DFT results

Crystal, Space group, System, lab value, Functional, Remark, Result
MnTe2 (manganese ditelluride), Cmce, under biaxial strain of -0.8% in the (001) plane, unstrained MnTe2 (Pa-3): volume = 27.89 Å³/atom (diffraction), rev-vdW-DF2, -, volume 25.5 Å³ per atom
NiPt4Al5, P3m1, -, -, r²SCAN, -, density of states within about 0.2 eV of the Fermi level 0.381 states/eV per atom
1T-silicon ditelluride, -, "+2.4% [1-100] uniaxial strain, lateral dimensions fixed", -, MN15-L, -, calculated band gap 0.00 eV
Fe4Co6Pd5Pt, P-1, -, -, r²SCAN, doubtful: it includes the strain energy of another functional's geometry, formation energy 0.00 eV per atom
K4Pt2Te3Se, Cm, "+1.6% biaxial strain in the (100) plane, other dimensions held", -, r2SCANh, -, calculated band gap 1.59 eV
TiRh4Al5, P4/mmm, -, -, PET-OMAD-S (machine-learned potential), -, volume 13.7 Å³ per atom
AlZr5C6, C2/m, -, -, PET-MAD-S 1.6 (machine-learned potential), -, formation energy -0.74 eV per atom
Heusler TiFe2Ga, -, under biaxial strain of +1.5% in the (001) plane, -, LDA (VWN), -, magnetic moment 0.23 μB per atom
FeCo8, I4/mmm, +1% uniaxial strain along [100], -, GGA-PBEsol, -, lattice constant c 3.443 Å; density 9.241 g/cm³; mean distance to the nearest neighbour 2.430 Å; shortest distance from Co to its first shell of neighbours 2.418 Å; longest distance from Co to its first shell of neighbours 2.523 Å; mean transverse strain -0.297 %
Ni5AgSe, P4/mmm, -, -, GGA-PBEsol, -, volume 12.5 Å³ per atom
ordered LaP0.8Sb0.2, C2/m, -, -, GGA-PBEsol, "doubtful: the average over energy may be far from the value at the Fermi level itself, and can even change the other way", density of states within about 0.2 eV of the Fermi level 0.168 states/eV per atom
Ca3PbSe4, Imma, -, -, WC, -, hole mass (harmonic mean over directions) 0.197 m_e
Hg2MgTe3, I4/mmm, -, -, MACE-MPA-0 (machine-learned potential), -, bulk modulus 21 GPa
MgCu2WN4, I-42m, -, -, PET-MAD-S 1.6 (machine-learned potential), -, formation energy -0.21 eV per atom
Ga6InP6Sb, R3m, -, -, PET-OMat-S (machine-learned potential), without LO-TO splitting, highest zone-center phonon 364 cm⁻¹
LaCuO3, R-3c, +2% uniaxial strain along [11-20], -, GGA-PBEsol, -, reflectance at 589 nm 44.04 %; refractive index at 589 nm 1.379; extinction coefficient at 589 nm 2.049; refractive index at 193 nm 2.031; extinction coefficient at 193 nm 0.695